DFT results

| compound | symmetry | system | theory | V/N [Å3/atom] | lab value |
|---|---|---|---|---|---|
| ordered Sc$_{0.5}$Al$_{0.5}$N | P3m1 | - | PBEsol | 12.3 | - |
| zinc-blende InP | F$\bar{4}$3m | +1% biaxial strain in the (110) plane | vdW-DF-cx | 26.0 | unstrained InP (F-43m): volume 25.41 Å³/atom (diffraction) |
| alpha-MoB2 | P6/mmm | - | PBE | 8.8 | volume 8.27 Å³/atom (diffraction) |
| wurtzite AlN | P6$_3$mc | - | PET-MAD-S 1.6+D3(BJ) (machine-learned potential) | 10.3 | volume 10.43 Å³/atom (diffraction) |
| Au1 In1 Pd1 Sn1 | P3m1 | - | PBE | 21.9 | - |
| B1 P1 S4 | I$\bar{4}$ | - | PBEsol | 18.5 | B1 P1 S4 (I222): volume 22.15 Å³/atom (diffraction) |
| Ag1 Pt1 | P4/mmm | - | PET-MAD-S 1.6 (machine-learned potential) | 16.2 | - |
| D022 TiAl$_3$ | I4/mmm | -0.75% biaxial strain in the (001) plane | PBE | 15.7 | - |
| alpha-Sc | - | at 6 GPa | PET-OMAD-S (machine-learned potential) | 21.2 | Sc (P63/mmc) at ambient pressure: volume 24.81 Å³/atom (diffraction) |
| W3Mo2 | R-3m | - | EAM (force field) | 15.9 | - |
| tetragonal PbTiO3 | P4mm | - | PBE+U | 12.9 | volume 12.66 Å³/atom (90 K, diffraction) |
| rhombohedral Al$_4$C$_3$ | R$\bar{3}$m | at 20 GPa | PBE | 10.5 | Al4C3 (R-3m) at ambient pressure: volume 11.42 Å³/atom (diffraction) |
| antifluorite K$_2$S | - | +3% uniaxial strain along [111] | PET-OMat-S (machine-learned potential) | 35.1 | unstrained K2S (Fm-3m): volume 33.65 Å³/atom (diffraction) |
| Nb | Im-3m | at 6 GPa | EAM (force field) | 17.5 | Nb (Im-3m) at ambient pressure: volume 17.98 Å³/atom (diffraction) |
| 2H-AgCoO$_2$ | P6$_3$/mmc | - | LDA | 10.3 | - |
| zinc-blende GaP | F-43m | -2.25% biaxial strain in the (001) plane | r2SCAN | 20.0 | unstrained GaP (F-43m): volume 20.24 Å³/atom (diffraction) |
| TaMo2 | I4/mmm | - | PBEsol | 16.0 | - |
| C1 N1 Zr2 | P$\bar{6}$m2 | - | PBEsol | 12.3 | - |
| PtS | P42/mmc | -2% biaxial strain in the (001) plane | PET-OMat-S (machine-learned potential) | 18.6 | unstrained PtS (P42/mmc): volume 18.36 Å³/atom (diffraction) |
| HgZn2S3 | P3m1 | - | AM05 | 21.8 | - |
| zinc-blende GaAs | F$\bar{4}$3m | at 8 GPa | PET-OMAD-S (machine-learned potential) | 20.6 | GaAs (F-43m) at ambient pressure: volume 22.59 Å³/atom (diffraction) |
| LiF | Fm-3m | - | SCAN | 8.0 | volume 8.17 Å³/atom (diffraction) |
| Hf2 Si1 | I4/mcm | - | SevenNet-l3i5 (machine-learned potential) | 18.7 | - |
| TaTiC | P3m1 | - | BLYP+SOC | 14.0 | - |